DFT results

When O4 Si1 Ti1 [Cmmm] (lattice parameters set to SnSiO4 values) is calculated with PBEsol, the mean nearest-neighbour (NN) spacing is 1.877 Å and the mean Ti-site bond distance (CN = 6) is 1.993 Å. When cubic PbHfO3 [Pm-3m] is calculated with CHGNet 0.3.0 (machine-learned potential), the mean atomic volume is 14.3 Å³ per atom. Measurements on PbHfO3 (Pbam) find a volume of 14.10 Å³/atom (100 K, diffraction). We ran PBEsol on Cu3 La1 Pt2 [P6/mmm] (-1.6% [1-100] uniaxial strain) and found that its electronic density of states near the Fermi level (within about 0.2 eV) is 0.270 states/eV per atom, its ΔE vs. the undeformed cell is 2.089 meV per atom and its uniaxial stress σ (positive in tension) is -2.498 GPa. We ran GFN1-xTB (tight binding) on Mo3 Re1 S8 [Pmm2] (+1% [100] uniaxial strain) and found that its electronic density of states near the Fermi level (within about 0.4 eV) is 0.232 states/eV per atom. When Li6SiWTe8 [P-42m] (-0.8% biaxial strain in the (001) plane) is calculated with r2SCAN+rVV10, the mean atomic volume is 33.2 Å³ per atom. When Au3 Ga1 Sb1 Zn3 [R3m] is calculated with MACE-MPA-0 (machine-learned potential), the mean atomic volume is 19.0 Å³ per atom. When olivine LiFeAsO4 [Pnma] is calculated with PBE+U, the maximum local spin moment is 3.750 Bohr magnetons. When S2 Se2 Ti1 W1 [P3m1] is calculated with r2SCAN+D3(BJ), the mean atomic volume is 19.8 Å³ per atom. When Al5 As6 Ga2 In1 Sb2 [Pm] (+2% [010] uniaxial strain) is calculated with HSEsol, the calculated E_g^dir is 1.390 eV. We ran r²SCAN on Na2Hg2CTe [P-6m2] (on the lattice of Na2Hg2CSe) (remark: doubtful) and found that its electronic density of states near the Fermi level (within about 0.2 eV) is 0.140 states/eV per atom. When Mo1 N4 Nb3 [Pmm2] (+4.5% uniaxial deformation along [010], cell otherwise fixed) is calculated with PBEsol, the electronic density of states near the Fermi level (within about 0.2 eV) is 0.312 states/eV per atom, the ΔE vs. the undeformed cell is 47.59 meV per atom and the uniaxial stress σ (positive in tension) is 31.26 GPa. We ran EAM (force field) on Mo6 Ti1 [Fmmm] (ε_biax = -2.4% in the (010) plane, all other strains zero) and found that its ΔE vs. the undeformed cell is 33.11 meV per atom and its avg. in-plane stress (+ = tension) is -14.81 GPa.